Calculated properties

Ge2Pr3Ru2 in Pbcm / r²SCAN / enthalpy of formation: -0.64 eV atom⁻¹
KTe2Y in R-3m / r2SCAN+rVV10 / enthalpy of formation: -1.67 eV atom⁻¹
zinc-blende CdS in F-43m / optB86b-vdW / enthalpy of formation: -0.65 eV atom⁻¹ [experiment: formation enthalpy = -148 kJ/mol (give or take 0.022, at 298 K, by oxide melt solution calorimetry)]
Al2C2V3W in P3m1 / r²SCAN / enthalpy of formation: -0.46 eV atom⁻¹
Nb15Yb in Pm-3m, no spin / r²SCAN / enthalpy of formation: 0.11 eV atom⁻¹
BiMgZr in P4/nmm / r²SCAN / enthalpy of formation: -0.21 eV atom⁻¹
Zr3CoGe2 in Pnma / r²SCAN / enthalpy of formation: -0.73 eV atom⁻¹
InNi6Te2 in I4mm / r2SCAN+rVV10 / enthalpy of formation: -0.12 eV atom⁻¹